Crystal	Space group	Case	measured	Theory	Remark	Result
LaSi2NbO8	I-4m2	In substituting for Si (site 2 of 2), 1 in 8	-	r2SCAN	doubtful: two programs disagree under PBEsol	net magnetic moment of the simulation cell (spin only) 1 μB
PtHfSe2Te2	-	neutral Te antisite on the Se site (next to 1 Hf and 2 Pt) in a sheet, 36-atom supercell	-	PBEsol	-	density of states N(E) averaged over approximately EF ± 0.4 eV 0.260 states/eV per atom
tetragonal PbTiO3	P4mm	neutral Ti vacancy, 30-atom cell, from the pure elements	-	PET-MAD-S 1.6 (machine-learned potential)	-	ΔEf 13.90 eV
TaSiC2	R3m	neutral Si vacancy, 28-atom cell, from the pure elements	-	r2SCAN	-	ΔEf 3.28 eV
silica	C222_1, orthorhombic	-	SiO2 (P42/mnm): optical gap 8.75 eV (single crystal, 290 K, optical absorption threshold)	PBE	-	calculated direct gap Eg,dir 5.722 eV
Mo2WNb2 (0001)	R-3m, rhombohedral	4.6 Å thick film	-	r2SCAN	-	density of states N(E) averaged over approximately EF ± 0.2 eV 1.076 states/eV per atom
Mo3WSTe7	P3m1, trigonal	neutral vacancy on the Mo sublattice (site 3 of 3), 36-atom supercell	-	rev-vdW-DF2	-	net magnetic moment of the simulation cell (spin only) 0.004 μB; largest local spin magnetic moment μ_spin 0.003 μB
anti-rutile dititanium nitride (0 0 1)	-	7.5 Å thick film	-	r2SCAN	doubtful: it includes the strain energy of another functional's geometry	surface formation energy 2.94 J m⁻²